Calculated properties

When LiInTe2 in R-3m, no. 166 is calculated with DFT-PBEsol, the incompressibility is 35 GPa. When alpha-MgCl2 is calculated with PBE+D3(BJ), the theoretical band gap Eg is 5.6 eV. Measurements on it find a band gap of 9.2 eV. We ran DFT-PBE on CaIn2BiP in P63mc and found that its density ρ is 5.614 g/cm3, its avg. NN distance rNN is 2.845 Å, its unit-cell edge length a is 4.339 Å, its unit cell dimension c is 18.49 Å and its average distance from the Bi site to its 6 nearest neighbors is 3.112 Å. We ran DFT-PBE on ordered CdS0.5Se0.5 in P-4m2, no. 115 (-2.4% (001) biaxial strain) and found that its mean atomic volume is 27 Å^3/atom. When Sr4Nb2O9 in P-3m1, no. 164 is calculated with SevenNet-l3i5 (machine-learned potential), the ΔHf is -2.8 eV per atom. When GeSi2C3 in I-4m2, no. 119 is calculated with DFT-PBEsol (remark: without LO-TO splitting), the highest phonon wavenumber at q = 0 (without LO–TO splitting) is 846 1/cm. We ran DFT (LDA) on Na2Zn in I4/mcm, no. 140 (remark: doubtful: it relaxed to a cell whose proportions differ from the given one's by over 8%; without LO-TO splitting) and found that its highest phonon wavenumber at q = 0 (without LO–TO splitting) is 263 1/cm. When Cu2SnS3 in Cm (Imm2 order) is calculated with DFT-r2SCAN, the mean atomic volume is 20 Å^3/atom. Experimentally, Cu2SnS3 (Cc) has a volume of 20.06 Å³/atom (293 K, diffraction). We ran DFT-PBE on NaLi3H8N4 in C2 and found that its average electron effective mass is 0.53 m₀. We ran MACE-MPA-0 (machine-learned potential) on RbSn2Sb3O12 in R-3, no. 148 and found that its ΔHf is -1.5 eV per atom. When Hf4CN3 in Cmmm, no. 65 (+1% (001) biaxial strain) is calculated with DFT-PBE, the largest C–ligand distance in the first coordination shell is 2.279 Å and the strain along the (001) plane normal is -0.592 %. We ran PET-OMAD-S (machine-learned potential) on ordered In0.8Al0.2P0.2As0.8 in I4mm, no. 107 and found that its elastic stiffness c44 is 18.07 GPa. When TiNb2Se6 in R-3, no. 148 is calculated with rev-vdW-DF2, the density ρ is 6.071 g/cm3, the avg. NN distance rNN is 2.574 Å, the unit-cell edge length a is 6.019 Å, the unit cell dimension c is 18.50 Å and the average distance from the Nb site to its 6 nearest neighbors is 2.603 Å. When ordered ZnS0.5Se0.5 in P-4m2, no. 115 (ε_[100] = -1%, uniaxial) is calculated with HSE06@PBE, the theoretical minimum direct band gap is 2.708 eV. When GaB3N2P2 in Imm2 (+0.8% biaxial strain in the (010) plane) is calculated with PBE+D3(BJ) (remark: without LO-TO splitting), the highest phonon wavenumber at q = 0 (without LO–TO splitting) is 1184 1/cm. We ran DFT-r2SCAN on CoNiB in Fmmm, no. 69 and found that its magnetic moment is 0.4 μB per atom. We ran EAM (force field) on CoCuAl2 in R3m, no. 160 (remark: doubtful: it relaxed to a cell whose proportions differ from the given one's by over 8%) and found that its mean atomic volume is 14 Å^3/atom. We ran DFT-PBE on Mg3ZnO4 in Cmmm (-1.2% biaxial strain in the (001) plane) and found that its frequency of the lowest Γ-point optical mode (negative values denote imaginary frequencies) is 147.3 1/cm and its ⟨ε∞⟩ is 3.651. When GaHfN2F in P-6m2, no. 187 is calculated with DFT-PBE, the theoretical minimum direct band gap is 1.538 eV. We ran PET-OMAD-S (machine-learned potential) on GaBPSb in Pmm2 (remark: doubtful: it relaxed to a cell whose proportions differ from the given one's by over 8%; without LO-TO splitting) and found that its highest phonon wavenumber at q = 0 (without LO–TO splitting) is 594 1/cm. We ran DFT-PBE on Hf2SiC in P4/mmm, no. 123 and found that its ΔHf is -0.4 eV per atom. We ran PBE+D3 on CuAlAsCl in R3m (remark: doubtful) and found that its DOS near EF (about ±0.2 eV) is 0.151 states/eV per atom. We ran DFT-r2SCAN on MgAl2CGe in P3m1, no. 156 (ε_[0001] = +2.4%, uniaxial) and found that its DOS near EF (about ±0.2 eV) is 0.150 states/eV per atom, its energy relative to the unstrained structure is 3.185 meV atom⁻¹ and its axial stress under uniaxial loading (tensile positive) is 2.572 GPa. We ran DFT-PBEsol on MnS2 in Pa-3, no. 205 and found that its mean atomic volume is 13 Å^3/atom.